We ran r²SCAN on zinc-blende InSb (F-43m) and found that its unit-cell edge length a is 6.558 Å, its theoretical density is 5.571 g/cm³, its mean NN distance is 2.840 Å, its distance from antimony to the closest atom in its first coordination shell is 2.840 Å and its longest Sb–neighbour distance in the first coordination sphere is 2.840 Å. As measured, it has a = 6.48 Å (300 K) and a density of 5.7751 g/cm³ (zincblende, 300 K). When Fe5 Ni1 Pd1 Pt1 (No. 71) is calculated with GAM, the computed VBM–CBM gap is 0.00 eV. When CaIr2In9 (P6/mmm) is calculated with PBEsol, the formation enthalpy is -0.20 eV/atom. When BS (Fmm2) is calculated with r²SCAN+rVV10, the direction-averaged hole mass mh (harmonic mean) is 0.654 mₑ and the median energy of optical transitions is 7.446 eV. As measured, BS (R-3m) has a hole mass of 0.93 m_e (in the basal plane, 295 K, micro-ARPES). When ordered Sc₀.₅Ga₀.₅N (No. 156) (under 6 GPa pressure) is calculated with HSE06, the computed VBM–CBM gap is 3.52 eV. We ran HSE06 on La1 Ru1 Zn4 (No. 216) (remark: without LO-TO splitting) and found that its ω_max(Γ) is 262 1/cm. We ran PBEsol on Al2 Au2 S3 Se1 (No. 5) (remark: doubtful) and found that its computed smallest direct gap is 1.871 eV. When C₃₀H₃₆Br₂N₂O₄ (No. 2) is calculated with optB88-vdW (remark: doubtful), the me* is 5.45 mₑ. We ran PBEsol on N4 Ti3 Y1 (No. 194) and found that its lowest optical phonon frequency at Γ (imaginary shown as negative) is 87.53 1/cm. We ran PBEsol on Hf1 Ir4 Ti1 Zn2 (No. 123) (P4/mmm ordering, 33% unlike pairs) and found that its average DOS within approximately ±0.4 eV of the Fermi level is 0.340 states/eV per atom and its energy relative to the P4/mmm ordering with 100% unlike pairs is 37.08 meV per atom. When C2 N2 Te3 (No. 62) is calculated with HSE06, the computed smallest direct gap is 2.291 eV. When Ag2 Co1 Cu1 Sn4 (No. 156) is calculated with r²SCAN+rVV10, the cell volume per atom is 19.8 Å3/atom. When Al4 Nb1 Ru5 (No. 123) (under 1.5 GPa pressure) is calculated with MS-B86bl, the average DOS within approximately ±0.2 eV of the Fermi level is 0.597 states/eV per atom. When Au1 C2 Ge1 Hf4 (No. 187) (-3% biaxial strain parallel to (0001)) is calculated with PBEsol, the cell volume per atom is 15.2 Å3/atom. When K6AsBi (P-6m2) (+1% biaxial strain in the (10-10) plane) is calculated with WC, the cell volume per atom is 40.8 Å3/atom. We ran MGGAC on CaCoNiGe2 (I-4m2) and found that its computed VBM–CBM gap is 0.00 eV.